1. orthorhombic CsIn3Br4 [Cmmm]: DFT-PBEsol (remark: doubtful) conduction-band effective mass 0.34 m_e
2. orthorhombic TaNbAsBi [Pmm2]: DFT-PBEsol minimum optical phonon frequency ω_min at the Γ point (imaginary modes negative) 44.13 cm^-1
3. monoclinic In2S3 [C2/m], in the unit cell of Sn2S3: DFT (LDA) (remark: without LO-TO splitting) ω_max(Γ) 285 cm^-1 [measured: unstrained In2S3 (tetragonal defect spinel, I41/amd): highest zone-centre phonon = 367 cm⁻¹ (Raman scattering)]
4. hexagonal Zr4ZnSnC2 [P-6m2]: DFT-PBEsol second-order elastic constant C33 210.5 GPa, second-order elastic constant C44 45.61 GPa, isotropic Poisson ratio (VRH) 0.287, aggregate compressional wave velocity VP 5.522 km/s, shear sound speed (polycrystalline) 3.018 km/s, Debye temperature (elastic) 388.9 K
5. CoCu2SiSe4 [I-42m]: DFT-PBEsol (remark: not the ground state) density of states within about 0.2 eV of the Fermi energy 0.504 states/eV per atom, spin polarisation of the electronic states near the Fermi level -50.65 %, maximum site-projected spin moment 1.932 Bohr magnetons
6. tetragonal ordered Sr1.5Ca0.5Zn [P4/mmm]: DFT (LDA) volume per atom 31.9 Å3/atom
7. orthorhombic SrPbTi2O6 [Pmm2], in the unit cell of CaPbTi2O6: optB88-vdW theoretical minimum vertical band gap 2.961 eV
8. orthorhombic MgHfGeO5 [Cmc21]: MACE-MPA-0 (machine-learned potential) volume per atom 12.3 Å3/atom
9. orthorhombic Sc2TaAsO8 [Cmmm]: DFT-HSE06 enthalpy of formation -2.73 eV/atom
10. orthorhombic Sc3Ir3Rh3Al2Ga [Imm2]: DFT-r2SCAN calculated density 10.64 g/cm^3, mean nearest-neighbor separation 2.674 angstrom, lattice parameter a 4.383 angstrom, lattice parameter b 13.15 angstrom, unit-cell edge length c 6.193 angstrom, average distance between Ga and its 8 nearest neighbours 2.697 angstrom
11. tetragonal BaYF5 [P4/mmm], -2.25% (001) biaxial strain, out-of-plane dimension fixed: SevenNet-l3i5 (machine-learned potential) total energy per atom referenced to zero strain 11.26 meV per atom, average in-plane stress (tensile positive) -5.723 GPa
12. beta-Sn, +2.4% equibiaxial strain in (100): GFN1-xTB (tight binding) (remark: doubtful) total energy per atom referenced to zero strain -145.5 meV per atom, average in-plane stress (tensile positive) -4.141 GPa
13. orthorhombic TaPdGeSi [Pmn21]: DFT-r2SCAN enthalpy of formation -0.20 eV/atom
14. tetragonal ordered Zn0.5Hg0.5PbS2 [P-42m]: PET-OMat-S (machine-learned potential) enthalpy of formation -0.36 eV/atom
15. tetragonal Y3Ru2Ni [P4/mmm], -1% equibiaxial strain in (110): DFT-r2SCAN minimum optical phonon frequency ω_min at the Γ point (imaginary modes negative) 64.07 cm^-1
16. orthorhombic K2MgH3F [Immm], P = 3 GPa: DFT-PBEsol (remark: without LO-TO splitting) ω_max(Γ) 1398 cm^-1